We ran GGA-PBE on Al4 Au1 Mn1 in I422 (+0.75% uniaxial strain along [001]) and found that its average strain perpendicular to the loading direction is -0.267 %.
When Al1 Mn1 O8 W2 in Pc is calculated with PBE+U, the theoretical band gap on the k-point mesh, which may exceed the true gap (0 if below 0.1 eV) is 1.98 eV.
We ran PET-MAD-S 1.6 (machine-learned potential) on MgSnN2 in P3m1 and found that its C44 is 55.54 GPa, its Poisson's ratio (Hill) is 0.282, its longitudinal sound speed in the polycrystalline material is 6.477 km/s, its transverse sound velocity v$_t$ of the polycrystalline aggregate is 3.569 km/s and its θ$_D$^el is 490.3 K.
We ran GGA-PBEsol on AuBiNb2O6 in Pmm2 and found that its formation enthalpy is -1.93 eV per atom.
We ran GGA-PBEsol on niobium dioxide (NbO$_2$) in Fm$\bar{3}$m and found that its density of states N(E) averaged over approximately E$_F$ ± 0.2 eV is 1.191 states/eV per atom, its Fermi-surface average of v$_F$ is 1.879 10⁵ m/s and its energy difference ΔE vs. the rutile-type polymorph is 167.6 meV atom⁻¹.
When tantalum pentoxide (Ta$_2$O$_5$) in Pmmn (+2.4% biaxial strain in the (001) plane) is calculated with GGA-PBEsol, the volume is 14.5 Å³/atom. As measured, unstrained Ta2O5 (Pmmm) has a volume of 12.73 Å³/atom (diffraction).
When PbSi4C5 in I-4 is calculated with GGA-PBEsol, the volume is 11.6 Å³/atom.
We ran optB86b-vdW on Au1 Li1 Mg1 Pd1 in F$\bar{4}$3m (remark: without LO-TO splitting) and found that its ω$_{max}$(Γ) is 362 cm^-1.
We ran r²SCAN on Mg2Cd2ZnHgTe6 in C2 (-0.5% biaxial strain in the (100) plane) and found that its distance from cadmium to the furthest atom in its first coordination sphere is 2.835 angstrom and its strain perpendicular to the (100) plane is 0.647 %.
We ran GGA-PBE on Ge2 Mo1 Nb1 Si6 W2 in Pm (+2% biaxial strain in the (001) plane, other dimensions held) and found that its density of states N(E) averaged over approximately E$_F$ ± 0.4 eV is 0.243 states/eV per atom.
When Ta2SbAsS10 in Pm (at 10 GPa) is calculated with optB86b-vdW, the density of states N(E) averaged over approximately E$_F$ ± 0.4 eV is 0.279 states/eV per atom.
When Al1 Bi2 In1 in P$\bar{4}$m2 (+2.4% biaxial strain in the (001) plane, other dimensions held) is calculated with GGA-PBE, the theoretical E$_g$ is 0.00 eV.
When cubic molybdenum monocarbide in Fm$\bar{3}$m is calculated with optB86b-vdW, the volume is 10.3 Å³/atom.
We ran SevenNet-0 (machine-learned potential) on Ge1 Pt2 Ru2 Si3 in Pm and found that its incompressibility is 118 GPa.
We ran SevenNet-l3i5 (machine-learned potential) on sodium ozonide (NaO$_3$) in I4/mcm and found that its formation enthalpy is -0.56 eV per atom.
We ran PBE+U on Co1 Cu1 F6 Ni1 in P4$_2$nm and found that its formation enthalpy is -2.16 eV per atom.